First-principles data

r2SCAN meta-GGA predicts that cubic Be3N2 (space group #224) (without spin polarization) has a calculated minimum direct band gap of 3.05 eV. In the lab, Be3N2 (Ia-3) shows a band gap of 3.8 eV (film, ellipsometry).

HSE06 hybrid DFT gives cubic Y2NH3 (space group #224) a calculated minimum direct band gap of 1.59 eV and a calculated band-gap energy (incl. SOC) of 0.88 eV.

HSE06 hybrid DFT predicts that monoclinic V7S8 (space group #12) has a calculated minimum direct band gap of 0.92 eV.

HSE06 hybrid DFT predicts that Ti6NbV7S26 (space group P-3) has a calculated minimum direct band gap of 0.42 eV.

HSE06 hybrid DFT gives trigonal RbTl3V2O7 (space group #156) a calculated minimum direct band gap of 3.31 eV and a calculated band-gap energy (incl. SOC) of 3.06 eV.

HSE06+D3 gives rhombohedral ordered ZnTe0.5Se0.5 (space group #160) a calculated minimum direct band gap of 1.58 eV, a calculated band-gap energy (incl. SOC) of 1.29 eV, a volumetric mass density of 5.64 g/cm3 and an energy above the convex hull of competing phases of 30 meV atom⁻¹. In the lab, ZnTe0.5Se0.5 (alloy, F-43m) shows a band gap of 2.3 eV and a band gap of 2.12 eV.

HSE06+D3 gives CdZnGe2N4 (space group Pc) a calculated minimum direct band gap of 2.90 eV, a calculated band-gap energy (incl. SOC) of 2.89 eV, a volumetric mass density of 6.60 g/cm3 and an energy above the convex hull of competing phases of 31 meV atom⁻¹.

HSE06 hybrid DFT gives galena (PbS) (space group Fm-3m) a calculated minimum direct band gap of 0.86 eV. In the lab, PbS (Fm-3m) shows a smallest direct gap of 0.41 eV (rocksalt, 300 K, direct).

r2SCAN+rVV10 gives tetragonal MgAl2GeAs4 (space group #82) a calculated minimum direct band gap of 1.06 eV.

HSE06 hybrid DFT gives orthorhombic ordered BiSe0.5S1.5 (space group #36) a calculated minimum direct band gap of 1.71 eV.

HSE06 hybrid DFT gives Ga2GeS2 (space group P-3m1) a calculated minimum direct band gap of 0.67 eV and a calculated band-gap energy (incl. SOC) of 0.56 eV.

HSE06 hybrid DFT gives Ge3N4 (space group P63/m) a calculated minimum direct band gap of 3.38 eV.